Calculated properties

Measurements on GaS (3R rhombohedral R-3m) find a highest zone-centre phonon of 362 cm⁻¹ (film, Raman).
Task: estimate the BEEF-vdW result for gallium(II) sulfide in R-3m (+2.25% shear strain between [11-20] and [0001]) (remark: without LO-TO splitting).
Answer: top optical phonon 348 cm-1

Task: estimate the DFT (PBEsol) result for hexagonal GePd2 in P-62m (+3% biaxial strain in the (0001) plane, other dimensions held).
Answer: density of states within about 0.2 eV of the Fermi level 0.259 states/eV per atom, energy relative to the unstrained cell 30.44 meV/atom and mean in-plane stress, positive in tension 10.10 GPa

Task: estimate the r²SCANh result for Zr3Ge3N8 in R-3m.
Answer: theoretical smallest direct gap 2.605 eV

Task: estimate the DFT (r2SCAN) result for AlAs2In3Sb2 in Pmm2.
Answer: energy of formation -0.31 eV/atom

Task: estimate the LAK result for L12 HfPt3 in Pm-3m.
Answer: density of states within about 0.2 eV of the Fermi level 0.054 states/eV per atom

Task: estimate the DFT (r2SCAN) result for ordered Na2Se0.25S0.75 in Pm-3m.
Answer: mean lattice thermal conductivity at 300 K 3.702 W/(m K) and mean lattice thermal conductivity at 300 K with a single isotope of each element 3.724 W/(m K)

Q: What does SevenNet-0+D3(BJ) (machine-learned potential) give for ScBiSb2Se2Te4 in Pm?
A: The volume is 29.4 Å³/atom.

Task: estimate the DFT (PBEsol) result for HgInPSe in R3m.
Answer: energy of formation -0.22 eV/atom

Task: estimate the rev-vdW-DF2 result for Ba3As2P4N8O6 in P-1 (+2.4% uniaxial strain along [001]).
Answer: energy relative to the unstrained cell 3.784 meV/atom and uniaxial stress, positive in tension 3.501 GPa

Q: What does vdW-DF3-opt1 give for Sn4Ge3Si3 in R3m?
A: The density of states within about 0.4 eV of the Fermi level is 0.148 states/eV per atom.

Task: estimate the TASK result for Na3LiSr2O4 in Cm (+2% biaxial strain in the (100) plane).
Answer: theoretical smallest direct gap 5.326 eV

Task: estimate the DFT (PBEsol) result for Hf2Sc9Zr in Immm (-2.25% uniaxial strain along [010]).
Answer: lowest optical phonon at the zone centre (negative if imaginary) 77.90 cm⁻¹

Task: estimate the hybrid DFT (HSE06) result for Ga3InN3As in P3m1.
Answer: lowest optical phonon at the zone centre (negative if imaginary) 36.40 cm⁻¹

Q: What does DFT (PBEsol) give for BaCu2Mg in R-3m (on the lattice of BaMgAu2) (remark: without LO-TO splitting)?
A: The top optical phonon is 238 cm-1.

Q: What does DD-RSH-CAM give for InTaO4 in Cmmm (+1.5% biaxial strain in the (001) plane)?
A: The theoretical band gap is 4.99 eV.

Task: estimate the DFT (r2SCAN) result for AsFe2PSr in I4mm.
Answer: density of states within about 0.2 eV of the Fermi level 0.535 states/eV per atom, shear modulus (Hill average) 53.52 GPa, Young's modulus (Hill average) 134.6 GPa, elastic constant C11 209.0 GPa, elastic constant C12 62.21 GPa and elastic constant C13 66.29 GPa